Simulation summary

| Crystal | Space group | Case | lab value | Theory | Atomic volume [Å³ per atom] |
|---|---|---|---|---|---|
| LaNiBN | P4/nmm, tetragonal | - | volume 13.29 Å³/atom (diffraction) | PET-OMat-S (machine-learned potential) | 13.1 |
| white tin (Sn) | - | at 6 GPa | Sn (I41/amd) at ambient pressure: volume 27.05 Å³/atom (diffraction) | PET-MAD-S 1.6 (machine-learned potential) | 25.0 |
| IrRhCu₂ | P3m1, trigonal | - | - | DFT (PBEsol) | 12.8 |
| hexagonal VB₂ | - | - | volume 7.82 Å³/atom (diffraction) | r2SCAN meta-GGA | 7.8 |
| Ba₃Al₂Si₂ | Immm, orthorhombic | - | volume 29.86 Å³/atom (diffraction) | r2SCAN meta-GGA | 31.6 |
| zircon-type LuVO4 | I41/amd | at 9 GPa | LuVO4 (I41/amd) at ambient pressure: volume 12.80 Å³/atom (298 K, diffraction) | DFT (PBEsol) | 12.0 |
| Mo2CAl | P-6m2 | - | - | SevenNet-l3i5 (machine-learned potential) | 13.4 |
| CaNi₂Si₂ | I4/mmm, tetragonal | - | - | AM05 | 14.9 |
| NaInSe₂ | R3̄m, rhombohedral | - | volume 23.79 Å³/atom (diffraction) | DFT (PBEsol) | 23.8 |
| ZrCoP | F-43m | - | - | DFT (PBEsol) | 14.9 |
| LiRhIn₂ | Fm3̄m, cubic | - | - | DFT (PBEsol) | 16.6 |
| RuCu₂Al | F4̄3m, cubic | - | - | DFT (PBEsol) | 12.4 |
| Y₂ScAlN₄ | R3̄m, rhombohedral | - | - | DFT-LDA | 11.7 |
| SiSn | P-6m2 | +1.5% biaxial strain in the (0001) plane | - | DFT (PBE) | 28.9 |
| hcp Mg | - | +1.5% biaxial strain in the (0001) plane | unstrained Mg (P63/mmc): volume 23.24 Å³/atom (diffraction) | SevenNet-l3i5 (machine-learned potential) | 23.2 |
| BeCu | R-3m | - | BeCu (Pm-3m): volume 9.82 Å³/atom (diffraction) | DFT (PBEsol) | 9.5 |
| InBPSb | R3m, rhombohedral | +1.5% biaxial strain in the (0001) plane | - | DFT (PBEsol) | 22.0 |
| Hg2ZnS3 | P3m1 | - | - | SevenNet-0 (machine-learned potential) | 24.7 |
| KZnAs | P6₃/mmc, hexagonal | +1.5% uniaxial strain along [0001] | unstrained KZnAs (P63/mmc): volume 26.43 Å³/atom (diffraction) | PET-OMat-S (machine-learned potential) | 27.8 |
| Nb | - | +0.75% biaxial strain in the (001) plane | unstrained Nb (Im-3m): volume 17.98 Å³/atom (diffraction) | MACE-MPA-0 (machine-learned potential) | 18.4 |
| hexagonal La₂O₂S | - | +1.6% biaxial strain in the (0001) plane | unstrained La2O2S (P-3m1): volume 19.70 Å³/atom (diffraction) | LAK | 20.8 |
| MgHgS₂ | P4̄m2, tetragonal | -2% biaxial strain in the (001) plane | - | SevenNet-l3i5 (machine-learned potential) | 24.7 |
| TiMo₂ | P3̄m1, trigonal | - | - | DFT-LDA | 15.0 |
| Ag₂HgI₄ | P4̄2m, tetragonal | - | volume 36.41 Å³/atom (diffraction) | DFT (PBEsol) | 36.2 |
| RuNbN₂ | P3̄m1, trigonal | - | - | r2SCAN meta-GGA | 10.6 |
| Cs₄Cl₃F | Pm3̄m, cubic | - | - | DFT-LDA | 36.3 |
| rhombohedral BaTiO₃ | R3m, rhombohedral | -1.5% uniaxial strain along [0001] | unstrained BaTiO3 (R3m): volume 12.83 Å³/atom (diffraction) | DFT-LDA | 12.3 |
| B3 ZnO | - | -4.5% uniaxial strain along [111] | unstrained ZnO (P63mc): volume 11.90 Å³/atom (293 K, diffraction) | PBEsol+D3(BJ) | 11.4 |
| Sr2SeO | P4/mmm | - | - | WC | 24.2 |
| GaAlP2 | P3m1 | - | - | PBEsol+D3 | 20.4 |
| SrCa3Zn2N4 | Amm2 | - | - | DFT (PBEsol) | 16.5 |
| MoIrCo₂ | P4/mmm, tetragonal | - | - | DFT (PBE) | 12.7 |